* Ni2In3 (space group P-3m1), -2.4% uniaxial strain along [0001]: DFT (r2SCAN) volume 17.5 Å³/atom [measured: unstrained Ni2In3 (P-3m1): volume 17.65 Å³/atom (diffraction)]
* VWMoPd (space group P4mm), P4mm order with 29% unlike pairs: PET-OMat-S (machine-learned potential) ΔE relative to the I4mm configuration -20.07 meV/atom
* ZrTiVTe6 (space group No. 8): HSE06+D3(BJ) (remark: not the ground state) volume 26.3 Å³/atom
* Nb8Cu (space group I4/mmm): hybrid DFT (HSE06) volume 17.3 Å³/atom
* TiSn3S2Se4Te2 (space group P3m1): SOGGA (remark: doubtful: it includes the strain energy of another functional's geometry) formation energy from the elements -0.26 eV per atom
* Ru5Pd2Si2Ge2 (space group P3m1): DFT (r2SCAN) mean density of states in a window of roughly ±0.4 eV centred on EF 0.625 states/eV per atom
* TiV2W (space group Immm): DFT (r2SCAN) crystal density 9.356 g/cm³, mean NN distance 2.604 angstrom, a 3.097 angstrom, b-axis length 4.429 angstrom, length of lattice vector c 8.632 angstrom, ⟨dNN⟩ (W site, 8-fold coordination) 2.637 angstrom
* LiTiPb2O6 (space group No. 146): DFT (r2SCAN) mean density of states in a window of roughly ±0.2 eV centred on EF 0.273 states/eV per atom
* In5Ga3As5Sb3 (space group R3m): DFT (PBEsol) volume 28.5 Å³/atom
* NaP3O4Br2 (space group No. 38): DFT (r2SCAN) computed Eg^dir 1.469 eV
* C7H3IN4 (space group No. 4), P = 3 GPa: rVV10 me* 3.46 m_0
* PbZnSe2 (space group No. 122): GW (G0W0@r2SCAN) computed Eg^dir 1.597 eV
* ordered GeSe0.5Te0.5 (space group No. 31): r2SCANh computed electronic band gap 0.91 eV
* AuPbSb (space group No. 216): optB88-vdW c44 6.24 GPa, νH 0.415, longitudinal sound velocity vl (polycrystalline) 2.730 km s⁻¹, polycrystalline shear wave velocity 1.041 km s⁻¹, Debye characteristic temperature from elastic data 114.7 K
* AgZrPd2 (space group No. 194): DFT (PBEsol) B0 157 GPa
* MgVIr4Ga2 (space group P4/mmm): MACE-MPA-0 (machine-learned potential) c44 118.9 GPa, νH 0.385, longitudinal sound velocity vl (polycrystalline) 4.529 km s⁻¹, polycrystalline shear wave velocity 1.960 km s⁻¹, Debye characteristic temperature from elastic data 272.2 K